First-principles data

Within optB88-vdW, the (11$\bar{2}$0) AlInSrGe$_{2}$ surface in P3m1 (6.5 Å film) is found to have a DOS within ~0.2 eV of E$_{F}$ of 0.290 states/eV per atom.
The (110) surface of Au5AgZn4 in P4/mmm (8.6 Å film) was studied in HSE06 (remark: doubtful: it includes the strain energy of another functional's geometry), where its surface energy per unit area equals 0.9 J m⁻².
Cs8SeCl5Br2 in C2/m (close pair) was studied in PBEsol, where its net spin magnetisation per cell equals 2 μB, its largest local magnetic moment (spin contribution) equals 0.853 μB and its energy of the pair relative to the two isolated defects equals -0.069 eV.
Within r2SCAN+rVV10, a 2D slab of CdCl2-type cobalt(II) chloride (2 layers) is found to have an EA of 5.4 eV.
tantala (Ta$_{2}$O$_{5}$) in Pbam was studied in SCAN, where its calculated largest energy gap near the Fermi level equals 3.430 eV and its calculated HOMO-LUMO gap equals 3.430 eV. When Ta2O5 (phase not stated) is measured, the band gap is 3.9 eV.
A silicon-for-gallium substitution (SiGa) (5-fold site) in Ga$_{6}$Pt$_{4}$Ca in P$\bar{6}$m2 (1 in 18) was studied in HSE06, where its DOS within ~0.4 eV of E$_{F}$ equals 0.299 states/eV per atom.
ZnNi$_{4}$ in R$\bar{3}$m was studied in HSE06 (remark: doubtful: the cells may be in different spin or electronic states, so their differences needn't come from the stated change), where its net magnetization equals 0.8 μB/atom.
Rb2GeClBr3 in Immm was studied in PBEsol+D3(BJ), where its formation energy equals -1.6 eV/atom.
PtNa$_{2}$S$_{2}$ in Immm was studied in MACE-MPA-0+D3(BJ) (machine-learned potential), where its formation energy equals -0.9 eV/atom.
Within HSE06+D3, Be$_{3}$SeS$_{2}$ in C2/m is found to have a G$_{VRH}$ of 19.86 GPa, a VRH-averaged elastic modulus E of 50.12 GPa, a ΔH$_{mix}$ relative to BeSe (P$\bar{3}$m1) and BeS (P$\bar{3}$m1) of 2.608 meV/atom and a Voigt-Reuss-Hill Poisson ratio ν$_{VRH}$ of 0.262.
the (10$\bar{1}$1) NbTa$_{6}$ surface in R$\bar{3}$ (8.2 Å film) was studied in HSE06, where its DOS within ~0.2 eV of E$_{F}$ equals 0.915 states/eV per atom.
Within r2SCAN+rVV10, a silicon-for-nickel substitution (SiNi) in ilmenite nickel(II) titanate in R$\bar{3}$ (1 in 8) (remark: not the ground state) is found to have a calculated largest energy gap near the Fermi level of 1.759 eV and a calculated HOMO-LUMO gap of 0.000 eV.
Within PBEsol, the (110) MnMoSc$_{2}$ surface in P4mm (8.5 Å film) is found to have a surface energy per unit area of 1.6 J m⁻².
Within HSE06, Ge substituting for P (site 3 of 3) in In5GaP3As3 in Pmm2 (1 in 6) is found to have a calculated largest energy gap near the Fermi level of 0.464 eV and a calculated HOMO-LUMO gap of 0.000 eV.
MoZrTi$_{2}$Se$_{6}$S$_{2}$ in C2 was studied in r2SCAN+rVV10, where its calculated bandgap energy equals 0.0 eV.
Within PBEsol, a bismuth-for-phosphorus substitution (BiP) in wurtzite-derived Mg$_{2}$PN$_{3}$ (1 in 8) is found to have a calculated largest energy gap near the Fermi level of 1.994 eV and a calculated HOMO-LUMO gap of 1.994 eV. When undoped Mg2PN3 (Cmc21) is measured, the band gap is 5.3 eV (powder, N K-edge X-ray emission and absorption spectroscopy).
Within r2SCAN, the neutral phosphorus vacancy (VP) (site 1 of 6) in In$_{4}$P$_{3}$As in Pm (32-atom cell, from the pure elements) is found to have a formation enthalpy of 2.8 eV.
An iron-for-manganese substitution (FeMn) in manganese ditelluride (MnTe$_{2}$) in P$\bar{3}$m1 (1 in 9) was studied in r2SCAN+rVV10, where its DOS within ~0.4 eV of E$_{F}$ equals 0.475 states/eV per atom, its spin polarisation in the vicinity of the Fermi level equals 33.01 %, its net spin magnetisation per cell equals 27.38 μB and its largest local magnetic moment (spin contribution) equals 3.679 μB.
Within MS0, CuAgCdMg in F222 is found to have a calculated bandgap energy of 0.0 eV.
A neutral boron interstitial defect (B$_\text{i}$) in InAu$_{5}$Ge in P4/mmm (28-atom cell, from the pure elements) was studied in LDA (remark: doubtful: it includes the strain energy of another functional's geometry), where its formation enthalpy equals 1.3 eV.
Within PBEsol, the (001) surface of BaRhIn2 in Cmcm (4.0 Å film) is found to have a DOS within ~0.2 eV of E$_{F}$ of 1.329 states/eV per atom.
the (010) YCaO$_{2}$Cl surface in C2/m (5.9 Å film) was studied in r2SCAN+D3(BJ)-ATM, where its IP equals 5.2 eV.
Au$_{3}$RbSi in R3 was studied in PBEsol, where its calculated HOMO-LUMO gap equals 0.000 eV.
Co$_{2}$CaP$_{2}$ in I4/mmm was studied in r2SCAN+rVV10, where its DOS within ~0.2 eV of E$_{F}$ equals 0.453 states/eV per atom, its spin polarisation in the vicinity of the Fermi level equals 22.82 % and its largest local magnetic moment (spin contribution) equals 0.688 μB. Experimentally, it has an ordered moment of 0.35 μB (single crystal, for Co, 4.2 K, zero-field 59Co NMR).
the (100) PtK$_{2}$Sb$_{2}$ surface in Cmcm (6.9 Å film) was studied in HISS (remark: doubtful: the cells may differ in a second way, such as a distortion that only some of them made, so their differences needn't come from the stated change), where its calculated bandgap energy equals 1.7 eV.
Within LDA, the (001) CrHfP surface in Pnma (14.9 Å film) is found to have a DOS within ~0.2 eV of E$_{F}$ of 0.849 states/eV per atom, a spin polarisation in the vicinity of the Fermi level of 21.68 % and a largest local magnetic moment (spin contribution) of 0.681 μB.
Within PBEsol, a neutral Mg-on-Cd antisite in MgCdS2 in Pmc21 (32-atom cell, from the pure elements) is found to have a formation enthalpy of -1.6 eV.
A bismuth-for-cobalt substitution (BiCo) in delafossite CoPdO$_{2}$ (14.3% Bi) was studied in SCAN, where its DOS within ~0.4 eV of E$_{F}$ equals 0.332 states/eV per atom.
A scandium-for-vanadium substitution (Sc$_\text{V}$) in tetragonal rutile vanadium dioxide (1 in 8) was studied in MGGAC, where its DOS within ~0.4 eV of E$_{F}$ equals 0.299 states/eV per atom, its spin polarisation in the vicinity of the Fermi level equals 99.52 %, its net spin magnetisation per cell equals 6.005 μB and its largest local magnetic moment (spin contribution) equals 1.278 μB.
Al$_{2}$ScLa in P4/mmm was studied in SCAN, where its formation energy equals -0.4 eV/atom.
A zirconium-for-palladium substitution (ZrPd) in L12 Pd$_{3}$Fe in Pm$\bar{3}$m (1 in 24) was studied in PBEsol+DMFT, where its maximum dynamically screened moment of a d shell in the paramagnetic state equals 2.951 μB and its largest equal-time local magnetic moment of any d shell equals 3.059 μB.
CdZn2O3 in Cc was studied in PBEsol, where its formation energy equals -1.3 eV/atom.